Simulation summary

Task: estimate the r2SCAN+D3(BJ) result for TiPt3SSe7 (space group Pm) (at 2 GPa).
Answer: lattice parameter along the a axis 6.237 Å, b-axis length 3.642 Å, lattice parameter c 10.68 Å, ρ_calc 8.337 g/cm3, nearest-neighbor distance averaged over all atoms 2.461 Å and distance from selenium to the closest atom in its first coordination shell 2.480 Å

Q: What does PBEsol give for Chevrel-phase Mo6NaSe8 (at 4 GPa)?
A: The lattice parameter along the a axis is 9.231 Å, the lattice parameter c is 11.60 Å, the ρ_calc is 7.160 g/cm3, the nearest-neighbor distance averaged over all atoms is 2.516 Å, the distance from molybdenum to the closest atom in its first coordination shell is 2.493 Å and the longest center-to-vertex distance in the Mo coordination polyhedron is 2.763 Å.
Experimentally, Mo6NaSe8 (R-3) at ambient pressure has a = 9.572, c = 11.716 Å (300 K, diffraction).

Task: estimate the PBE result for RuNbO4 (space group Cmmm) (at 15 GPa).
Answer: lattice parameter along the a axis 6.414 Å, b-axis length 6.505 Å, lattice parameter c 3.094 Å, ρ_calc 6.637 g/cm3, nearest-neighbor distance averaged over all atoms 1.976 Å and distance from oxygen to the closest atom in its first coordination shell 1.968 Å

Q: What does PBE give for GaAuMn2 (space group #123)?
A: The lattice parameter along the a axis is 3.296 Å, the lattice parameter c is 5.649 Å, the ρ_calc is 10.19 g/cm3 and the nearest-neighbor distance averaged over all atoms is 2.712 Å.

Q: What does PBE+D3(BJ) give for BiSbSeTe2 (space group #8)?
A: The lattice parameter along the a axis is 19.80 Å, the b-axis length is 4.241 Å, the lattice parameter c is 7.337 Å, the ρ_calc is 7.229 g/cm3, the nearest-neighbor distance averaged over all atoms is 2.967 Å and the β (conventional cell) is 97.36 degrees.

Task: estimate the PBE result for MoHfO5 (space group #6) (+3% uniaxial strain along [100]).
Answer: lattice parameter along the a axis 4.083 Å, b-axis length 3.790 Å, lattice parameter c 6.491 Å, ρ_calc 5.950 g/cm3, nearest-neighbor distance averaged over all atoms 1.885 Å and distance from oxygen to the closest atom in its first coordination shell 1.784 Å

Task: estimate the PBEsol result for Co4MoNb (space group #216) (+2% uniaxial strain along [111]).
Answer: lattice parameter along the a axis 6.602 Å, ρ_calc 9.804 g/cm3, nearest-neighbor distance averaged over all atoms 2.447 Å, distance from niobium to the closest atom in its first coordination shell 2.711 Å, longest center-to-vertex distance in the Nb coordination polyhedron 2.864 Å and strain averaged over the two transverse directions -0.535 %

Task: estimate the PBE result for In7PAs3Sb3 (space group #44).
Answer: lattice parameter along the a axis 4.496 Å, b-axis length 4.496 Å, lattice parameter c 44.32 Å, ρ_calc 5.282 g/cm3, nearest-neighbor distance averaged over all atoms 2.720 Å and distance from arsenic to the closest atom in its first coordination shell 2.701 Å

Q: What does PBE give for Al3In2CuO8 (space group #8)?
A: The lattice parameter along the a axis is 17.10 Å, the b-axis length is 3.270 Å, the lattice parameter c is 5.744 Å, the ρ_calc is 5.216 g/cm3, the nearest-neighbor distance averaged over all atoms is 1.903 Å and the β (conventional cell) is 95.64 degrees.

Q: What does PBE+U give for AlNiNaF6 (space group #150)?
A: The lattice parameter along the a axis is 8.765 Å and the lattice parameter c is 4.690 Å.

Q: What does PBEsol give for ordered In0.25Ga0.75P0.5As0.5 (space group #25)?
A: The lattice parameter along the a axis is 3.986 Å, the b-axis length is 3.998 Å, the lattice parameter c is 11.35 Å, the ρ_calc is 4.917 g/cm3, the nearest-neighbor distance averaged over all atoms is 2.424 Å and the distance from arsenic to the closest atom in its first coordination shell is 2.441 Å.

Q: What does r2SCAN give for ordered Ta0.5Nb0.5As0.25P0.75 (space group #25) (+2.4% uniaxial strain along [100])?
A: The lattice parameter along the a axis is 3.430 Å, the b-axis length is 3.339 Å, the lattice parameter c is 11.45 Å, the ρ_calc is 9.063 g/cm3, the nearest-neighbor distance averaged over all atoms is 2.551 Å and the distance from tantalum to the closest atom in its first coordination shell is 2.547 Å.